{"formula": "InAl2Sb3", "sg": "P3m1", "case": "(11-20) surface, film thickness 8.8 Å", "xc": "PW91", "remark": "doubtful: it includes the strain energy of another functional's geometry", "E_surf [J m-2]": 0.46}
{"formula": "MgCdZn2O4", "sg": "Amm2", "case": "(010) surface, film thickness 8.0 Å", "xc": "PBE", "work function [eV]": 4.99}
{"formula": "ordered InP0.5Sb0.5", "sg": "R3m", "case": "(11-20) surface, film thickness 6.7 Å", "xc": "PBE", "CBM depth below vacuum [eV]": 4.41}
{"formula": "chalcopyrite CdGeAs2", "sg": "I-42d", "case": "(110) surface, 16.8 Å film", "measured": "bulk CdGeAs2 (I-42d): band gap = 0.53 eV", "xc": "PBEsol", "theoretical E_g^dir [eV]": 0.519}
{"formula": "Hg2ZnTe3", "sg": "Imm2", "xc": "r2SCAN", "incompressibility [GPa]": 43}
{"formula": "rutile GeO2", "sg": "P42/mnm", "case": "N substituting for O, 1 in 16", "xc": "PBE", "total magnetic moment per cell [μ_B]": 1, "maximum spin magnetic moment on a single atom [μ_B]": 0.304}
{"formula": "Y3C2Br", "sg": "P-3m1", "case": "(11-20) surface, film thickness 3.6 Å", "xc": "PBE", "remark": "doubtful: it includes the strain energy of another functional's geometry", "E_surf [J m-2]": 1.08}
{"formula": "Hf3Ni2Si3", "sg": "Cmcm", "xc": "optB88-vdW", "electronic DOS in a window of about ±0.4 eV centered on the Fermi energy [states/eV per atom]": 0.500}